First-principles data

Q: What does DFT-PBEsol give for LiCo2Ge (space group Fm-3m)?
A: The volume is 10.5 A^3/atom.
When LiCo2Ge (Fm-3m) is measured, the volume is 11.41 Å³/atom (diffraction).

Task: estimate the DFT-r2SCAN result for ordered Mg$_{0.5}$Zn$_{0.5}$Se (space group No. 122).
Answer: E$_{form}$ -1.15 eV per atom

Task: estimate the GAM result for ZnSiN2 (space group I-42d) (+2% biaxial strain in the (110) plane).
Answer: mean electronic dielectric constant ε$_∞$ 4.919 and n$_{avg}$ (long-wavelength limit, mean over directions) 2.218
Measurements on ZnSiN2 (Pna21) find a refractive index of 2.18 (film, at 676.4 nm, in the basal plane, TM guided mode, assumed to be n_y).

Task: estimate the PET-OMat-S (machine-learned potential) result for Hg$_6$S$_3$Se$_2$Te (space group No. 157).
Answer: shear modulus (VRH average) 13.89 GPa, Hill Young's modulus E$_H$ 37.62 GPa, elastic constant C$_{11}$ 62.21 GPa, elastic constant C$_{12}$ 35.64 GPa, elastic constant C$_{13}$ 29.65 GPa and elastic constant C$_{33}$ 72.64 GPa

Task: estimate the HSE12s+SOC result for alpha-TiPt.
Answer: density of states within about 0.2 eV of the Fermi energy 0.680 states/eV per atom and ⟨v$_F$⟩ 4.162 10⁵ m/s

Task: estimate the DFT-HSE06 result for ScCuRhSi$_2$ (space group No. 119).
Answer: density of states within about 0.2 eV of the Fermi energy 0.491 states/eV per atom

Task: estimate the evGW0@r2SCAN result for ordered AgGaSe$_{0.5}$S$_{0.5}$Te (space group No. 5) ((001) in-plane biaxial strain of -0.5%).
Answer: calculated smallest direct gap 1.484 eV

Q: What does DFT-r2SCAN give for Ag$_2$HgSiSSe$_3$ (space group No. 8) (remark: without LO-TO splitting)?
A: The highest phonon wavenumber at q = 0 (without LO–TO splitting) is 497 cm-1.

Task: estimate the DFT-HSE06 result for black orthorhombic CsPbI$_3$ ((001) in-plane biaxial strain of +0.5%).
Answer: calculated E$_g$ 3.24 eV

Q: What does DFT-r2SCAN give for Mg2Hg3Te5 (space group I-4m2)?
A: The directionally averaged hole effective mass (harmonic mean) is 0.178 m0.

Task: estimate the r2SCAN+rVV10 result for TaVMn (space group No. 74).
Answer: calculated E$_g$ 0.00 eV

Q: What does DFT-PBEsol give for Hf$_2$GeN$_4$ (space group No. 122) (uniaxial strain ∥ [001]: -2.4%)?
A: The static ε$_r$ is 31.3.